orthorhombic AlB2GaN4 (Amm2), under biaxial strain of -2.25% in the (001) plane by PET-OMat-S (machine-learned potential) (remark: without LO-TO splitting) -> ω_max(Γ) 949 cm^-1
Cu8Co (I4/mmm) by PBEsol -> isotropic aggregate VS 2.600 km/s, elastic Debye temperature θD 388.2 K
LuScIn4S8 (C2/m), -3% biaxial strain in the (010) plane by SG4 -> theoretical bandgap energy 0.0 eV
HgTe (P3221), +2% biaxial strain in the (11-20) plane by PET-OMAD-S (machine-learned potential) -> atomic volume 31 Å^3/atom [experiment: unstrained HgTe (F-43m): volume = 34.01 Å³/atom (diffraction)]
AuNiTe2 (R-3m), on the lattice of AgNiTe2 by HSE06 -> theoretical bandgap energy 0.0 eV
hexagonal LaPdPt4 (P-6m2) by HSE06 -> theoretical bandgap energy 0.0 eV
monoclinic Al2Si4Ta3 (C2) by PBEsol -> minimum optical phonon frequency ω_min at the Γ point (imaginary modes negative) 87.72 cm^-1, total EPC strength λ 0.148, conduction-electron mean free path at room temperature 23.74 nm
NaAu3TiS4 (P-43m) by r2SCAN (remark: doubtful) -> mean electronic dielectric constant ε∞ 7.218, static refractive index n(0) averaged over directions 2.687
hexagonal C2GeSiTi4 (P-6m2) by rSCAN -> electronic DOS in a window of about ±0.2 eV centered on the Fermi energy 0.380 states/eV per atom
MnAlSi (I4mm) by HSE06 -> minimum optical phonon frequency ω_min at the Γ point (imaginary modes negative) 312.7 cm^-1
cubic AgAu4Sn (F-43m) by MACE-MPA-0 (machine-learned potential) -> atomic volume 21 Å^3/atom
monoclinic Hf5InN4 (Pm) by rVV10 -> ΔEf -1.2 eV/atom
orthorhombic CaCdGa3 (F222) by vdW-DF3-opt2 -> atomic volume 21 Å^3/atom
Sc4Sb3Se (Pm-3m) by SevenNet-l3i5 (machine-learned potential) -> minimum optical phonon frequency ω_min at the Γ point (imaginary modes negative) -49.97 cm^-1
trigonal AgCuF6 (P312) by r2SCAN -> atomic volume 12 Å^3/atom
tetragonal F7K3Mg2 (I4/mmm) by r²SCAN+D3(BJ)-ATM -> conduction-band effective mass 0.61 m_e
Ti2Ru3Al (P4/mmm) by PET-OMat-S (machine-learned potential) -> atomic volume 14 Å^3/atom
rhombohedral Au3Hf (R-3m) by optB88-vdW -> electronic DOS in a window of about ±0.4 eV centered on the Fermi energy 0.995 states/eV per atom
trigonal hafnium tungstate (HfW2O8) (P-3m1) by optB88-vdW -> theoretical minimum direct band gap 3.781 eV
FePd3 (I4/mmm) by EAM (force field) (remark: without LO-TO splitting) -> ω_max(Γ) 229 cm^-1
hexagonal AgRbTe (P-6m2) by PET-OMAD-S (machine-learned potential) -> bulk elastic modulus 25 GPa
orthorhombic In4Pb3Sn (C222) by AM05 -> theoretical bandgap energy 0.0 eV
Ru2Si (P-62m) by PET-OMat-S (machine-learned potential) -> atomic volume 14 Å^3/atom
monoclinic yttrium pyrogermanate (Y2Ge2O7) (C2/m), +2% equibiaxial strain in (001), other strain components zero by HSE06 -> theoretical bandgap energy 5.7 eV